orthorhombic Ba<sub>3</sub>ZnIn(010) surface in Cmcm, no. 63 by DFT-r2SCAN → adsorption energy of whole NH3 in r2SCAN -0.51 eV
hexagonal BaPb<sub>3</sub>O<sub>4</sub>(10-10) surface in P-62c, no. 190 by DFT-r2SCAN → adsorption energy of whole H2 in r2SCAN -0.09 eV
CaGeF6 in R-3 by DFT-HSE06 → computed band gap 8.99 eV
orthorhombic Ca<sub>2</sub>ZnP<sub>2</sub> in Cmc2<sub>1</sub>, no. 36 by r2SCAN+rVV10 → computed band gap 1.26 eV
NaYSe2 in R-3m by r2SCAN+rVV10 → density 4.46 g/cm³, energy above competing phases -156 meV/atom, cohesive energy 4.72 eV/atom
tetragonal Ca<sub>2</sub>AgGaTe<sub>4</sub> in I-42m, no. 121 by DFT-HSE06 → computed band gap 2.15 eV
uzonite (As<sub>4</sub>S<sub>5</sub>), (010) face by r2SCAN+rVV10 → surface energy 0.21 J/m²
triclinic Ca<sub>3</sub>PtV<sub>12</sub>O<sub>32</sub> in P1, no. 1 by DFT-HSE06 → density 3.78 g/cm³, energy above competing phases 47 meV/atom
1T-TiSe<sub>2</sub> in P-3m1, no. 164 by r2SCAN+D4 → volume 22.3 Å³ per atom [experiment: volume = 21.80 Å³/atom (diffraction)]
triclinic Y<sub>16</sub>PdAl<sub>15</sub>O<sub>48</sub>(1-11) surface in P-1, no. 2 by DFT-PBEsol (remark: may be polar) → surface energy 1.53 J/m²
Sr2LaSbO6 in P21/c, neutral O vacancy by DFT-HSE06 → change of the net moment by a vacancy 0.00 μB
orthorhombic KFeF<sub>4</sub> in Cmcm, no. 63 by r2SCAN+U → bulk modulus 50 GPa